Calculated properties

OFR2 gives CaLiBi (I4/mmm) a calculated VBM–CBM gap of 0.00 eV.
HSE06 gives Zr6Zn2AlIn3 (I4mm) (on the lattice of Ti6Zn2AlIn3) a calculated VBM–CBM gap of 0.00 eV.
r2SCAN+SOC gives Mg₃PCl₃ (Pm) a calculated VBM–CBM gap of 2.48 eV.
HSEsol predicts that InGa₃Al₃P₇ (R3m) (on the lattice of InGa3Al3As7) has a calculated VBM–CBM gap of 1.45 eV.
r2SCAN gives Al2PSb (R3m) (+2.4% biaxial strain in the (0001) plane) a calculated VBM–CBM gap of 0.71 eV.
PBEsol0 gives tetragonal SrC₂ (+1.2% biaxial strain in the (110) plane) a calculated VBM–CBM gap of 3.64 eV.
r2SCAN predicts that Pd₂RhAl₃ (P3̄m1) has a calculated VBM–CBM gap of 0.00 eV.
HSE06 predicts that Ta₂CuAl₅ (P4/mmm) has a calculated VBM–CBM gap of 0.00 eV.
When unstrained PdSi (B31, Pnma) is measured, the band gap is 0 eV (a metal, no gap). HSE06 gives MnP-type PdSi (Pnma) (-2.4% uniaxial strain along [001]) a calculated VBM–CBM gap of 0.00 eV.
In the lab, unstrained CsYZnSe3 (orthorhombic, Cmcm) shows an optical gap of 2.41 eV ((010) face). r2SCAN gives CsYZnSe₃ (Cmcm) (on the lattice of CsYCdSe3) a calculated VBM–CBM gap of 2.69 eV.
EV93 gives ZrSiC₂ (P6₃mc) a calculated VBM–CBM gap of 0.91 eV.
HSE06 predicts that Cs₃F₂Br (P3̄m1) has a calculated VBM–CBM gap of 5.42 eV.
HSE12s gives ordered Mg₀.₅Zn₀.₅S₀.₇₅Se₀.₂₅ (P3m1) (+2% uniaxial strain along [11-20]) a calculated VBM–CBM gap of 3.00 eV.
In experiments on Mg0.4Zn0.6O (alloy, wurtzite, P63mc), the optical gap is 4.35 eV (film, 298 K, approximate, excitonic absorption edge, barrier layers, optical transmittance). r2SCAN+rVV10 predicts that ordered Mg₀.₄Zn₀.₆O (Cm) has a calculated VBM–CBM gap of 2.07 eV.
Experiment gives unstrained GaSe (R3m) a band gap of 2.0 eV. HSE06+D3 gives γ-GaSe (R3m) (+2% uniaxial strain along [1-100]) a calculated VBM–CBM gap of 1.68 eV.
HSE06 predicts that Pb₄CdS₅ (I4) has a calculated VBM–CBM gap of 1.50 eV.